DFT results

double perovskite Cs2NaFeCl6 [Fm-3m] was studied in rVV10, where its volume equals 27.4 Å³ per atom. As measured, it has a volume of 27.64 Å³/atom (300 K, diffraction).

Mn5Si3-type Y₅Si₃ was studied in GGA-PBEsol, where its volume equals 23.9 Å³ per atom.

Mo was studied in optB88-vdW, where its volume equals 15.8 Å³ per atom. As measured, it has a volume of 15.58 Å³/atom (diffraction).

2H-MoSe₂ [P6₃/mmc, hexagonal] was studied in r2SCAN+D3, where its volume equals 20.5 Å³ per atom.

Within rev-vdW-DF2, pyrite-type MnTe2 [Pa-3] is found to have a volume of 23.2 Å³ per atom. When MnTe2 (Pa-3) is measured, the volume is 27.89 Å³/atom (diffraction).

Within BLYP, PbSiO3 [P2/c] is found to have a volume of 16.5 Å³ per atom. When it is measured, the volume is 14.79 Å³/atom (diffraction).

FeSi-type CrSi was studied in r2SCAN0, where its volume equals 12.7 Å³ per atom. Experimentally, it has a volume of 12.33 Å³/atom (diffraction).

full-Heusler Ni₂TiIn was studied in PET-OMATPES (a learned potential that was trained on r2SCAN), at its own relaxed structure and not DFT's, where its volume equals 14.0 Å³ per atom.

alpha-Li₃N was studied in GGA-PBEsol, where its volume equals 10.8 Å³ per atom. As measured, Li3N (P6/mmm) has a volume of 11.36 Å³/atom (diffraction).

monoclinic TlGaSe₂ [C2/c, monoclinic] was studied in r2SCAN+D3 (remark: D3 may have made this false), where its volume equals 28.5 Å³ per atom. As measured, TlGaSe2 (C2/c) has a volume of 28.00 Å³/atom (diffraction).

RbPb₂Br₅ [I4/mcm, tetragonal] was studied in revPBE+D3, where its volume equals 32.2 Å³ per atom. Experiment gives it a volume of 32.05 Å³/atom (diffraction).

CsCl-type RhGa was studied in rev-vdW-DF2, where its volume equals 13.8 Å³ per atom. As measured, it has a volume of 13.55 Å³/atom (diffraction).

Within HSE06 hybrid DFT, Sr₂SnS₃F₂ [Pnma, orthorhombic] is found to have a volume of 21.2 Å³ per atom. Measurements on it find a volume of 20.79 Å³/atom (diffraction).

Rb₂AgVS₄ [Fddd, orthorhombic] was studied in r2SCAN+D4, where its volume equals 27.9 Å³ per atom. Experimentally, Rb2AgVS4 (Fddd) has a volume of 28.16 Å³/atom (diffraction).

Within rVV10, LaAgSb2 [P4/nmm] is found to have a volume of 27.6 Å³ per atom.

P-phase NaNbO3 [Pbcm] was studied in HSE06 hybrid DFT, where its volume equals 11.9 Å³ per atom. Measurements on it find a volume of 11.89 Å³/atom (diffraction).

cubic BaZrO₃ [Pm3̄m, cubic] was studied in HSE06 hybrid DFT, where its volume equals 14.7 Å³ per atom. When it is measured, the volume is 14.73 Å³/atom (diffraction).

Within GGA-PBE, hauerite (MnS2) [Pa-3] is found to have a volume of 17.9 Å³ per atom. In experiments on it, the volume is 18.76 Å³/atom (diffraction).

BaB₆ [Pm3̄m, cubic] was studied in HSE06 hybrid DFT, where its volume equals 11.0 Å³ per atom. In the lab, it shows a volume of 11.11 Å³/atom (diffraction).

Within rVV10, rhombohedral perovskite CsGeBr₃ is found to have a volume of 35.3 Å³ per atom.

Within r2SCAN meta-GGA, C15 ScAl₂ [Fd3̄m, cubic] is found to have a volume of 18.0 Å³ per atom.

Within rev-vdW-DF2, hcp Er is found to have a volume of 29.7 Å³ per atom. As measured, it has a volume of 30.64 Å³/atom (diffraction).

Heusler Ru₂TiSn was studied in PET-OMATPES (a learned potential that was trained on r2SCAN), at its own relaxed structure and not DFT's, where its volume equals 15.3 Å³ per atom.

Within vdW-DF3-opt2, monoclinic KYbW₂O₈ is found to have a volume of 13.0 Å³ per atom.